First-principles data

| Formula | Symmetry | Case | Method | Result | experiment |
|---|---|---|---|---|---|
| In3GaAl4SbAs7 | Pm | - | r²SCAN0 | calculated minimum direct band gap 1.691 eV | - |
| Pb₂Cd₃Se₃TeS | Cm | - | HSE | calculated minimum direct band gap 2.121 eV | - |
| Ruddlesden-Popper TiSr₂O₄ | - | [110] axis strained uniaxially by +4.5% | WC | calculated minimum direct band gap 2.049 eV | - |
| Ga₂AsP | Pmc2₁ | - | DD-r²SCANH | calculated minimum direct band gap 1.825 eV | GaP0.5As0.5 (alloy, F-43m): smallest direct gap 2.04 eV (polycrystal, 1e+17 carriers per cm³, 300 K, electroreflectance) |
| Ge₃C₄ | C2/m | - | AM05 | calculated minimum direct band gap 0.938 eV | - |
| ScSb₃Se₄Te₂ | Cm | [010] axis strained uniaxially by -2% | revPBE0 | calculated minimum direct band gap 1.906 eV | - |
| ZnBa₂SeO₆ | Fm-3m | +2.4% [001] uniaxial strain, lateral dimensions fixed | HSE | calculated minimum direct band gap 1.227 eV; strain energy 2.860 meV atom⁻¹; uniaxial stress (tension positive) 3.277 GPa | - |
| Cd₂BaP₂ | P-3m1 | -1.5% (11-20) biaxial strain | r²SCAN | calculated minimum direct band gap 1.201 eV | unstrained Cd2BaP2 (P-3m1): band gap 1.51 eV (extrapolated with Varshni's formula, for 0 K, by photoluminescence) |
| tetragonal VLaO₄ | I4₁/amd | [100] axis strained uniaxially by +2% | r²SCAN | calculated minimum direct band gap 3.449 eV | - |
| CdBaSbF | P4/nmm | - | r²SCAN | calculated minimum direct band gap 0.562 eV | - |
| Cd₃MgS₄ | R3m | - | HSE | calculated minimum direct band gap 2.480 eV | - |
| tetragonal NbKO₃ | - | [110]–[001] shear strain: +1.8% | LDA (VWN) | calculated minimum direct band gap 2.893 eV | - |
| SnAsS₃ | C2/m | - | TPSS | calculated minimum direct band gap 1.589 eV | - |
| Bi₂O₂S | Pnnm | +1.5% (100) biaxial strain | rMGGAC | calculated minimum direct band gap 1.869 eV | - |
| AlGa₅N₄P₂ | R3 | - | HSE | calculated minimum direct band gap 1.426 eV | - |
| MgLi₂I₄ | Cmmm | - | ωB97X | calculated minimum direct band gap 8.938 eV | - |
| Mg₂GeO₄ | I-42d | +1.5% (001) biaxial strain | TASK | calculated minimum direct band gap 5.645 eV | Mg2GeO4 (spinel, Fd-3m): optical gap 5.1 eV (film, spectroscopic ellipsometry) |
| C₂H₆Cl₂SO | P2₁ | - | HSEsol | calculated minimum direct band gap 3.817 eV | - |
| BiCuO₂ | P2₁/m | - | r²SCAN+D3(BJ) | calculated minimum direct band gap 1.391 eV | - |
| Hf₂Sc₂O₇ | Fd-3m | - | r²SCAN0 | calculated minimum direct band gap 4.979 eV | - |
| CH₃N₃O₂Se | P-1 | +1.6% (010) biaxial strain | rVV10 | calculated minimum direct band gap 2.978 eV | - |
| pyrite-type SnO₂ | - | [110]–[001] shear strain: +1.12% | HSE | calculated minimum direct band gap 2.725 eV; strain energy 0.548 meV atom⁻¹; shearing stress (τ) 1.402 GPa | unstrained SnO2 (P42/mnm): band gap 3.5 eV (approximate) |
| CuBSSe | Cc | +1.6% biaxial strain in the (100) plane | TASK | calculated minimum direct band gap 2.007 eV | - |
| C₈H₈N₂Se₂ | C2/c | at 3 GPa | evGW0@PBEsol | calculated minimum direct band gap 2.442 eV | - |